trigonal GaScN₂ (space group P3m1) by DFT (PBE) => theoretical energy gap 2.3 eV
trigonal AlIn₂NP₂ (space group P3m1) by HSE06 hybrid DFT => theoretical energy gap 0.0 eV
GaTaO4 (space group Pmc21), (010) surface, 5.0 Å film by DFT (PBE) => theoretical energy gap 3.4 eV [observed: bulk GaTaO4 (P2/c): band gap = 4.61 eV (powder, diffuse reflectance)]
BaZrTe6 (space group Amm2), sheet, 1 layer by DFT-LDA => theoretical energy gap 0.0 eV
3R-copper indium oxide(11-20) surface, 9.9 Å thick film by PBE+D3(BJ) => theoretical energy gap 0.3 eV
orthorhombic Co₉Nb₂Ti (space group Cmmm) by DFT (PBEsol) => theoretical energy gap 0.0 eV
monoclinic HfGe₅N₄O₆ (space group Cm) by HSE06 hybrid DFT => theoretical energy gap 2.7 eV
tetragonal Al₂AsP (space group P-4m2) by LAK => theoretical energy gap 2.0 eV
cubic CoFe₇ (space group Im-3m) by LAK => theoretical energy gap 0.0 eV
rhombohedral CdPSe₃ (space group R-3) by PBEsol+D3 => theoretical energy gap 1.0 eV [observed: band gap = 2.29 eV]
hcp Sc (space group P63/mmc), (10-10) surface, 8.6 Å film by DFT (PBEsol) => theoretical energy gap 0.0 eV [observed: bulk Sc (P63/mmc): band gap = 0 eV (a metal, no gap)]
orthorhombic W₂GeSi₃ (space group Amm2) by PBE+rVV10L => theoretical energy gap 0.0 eV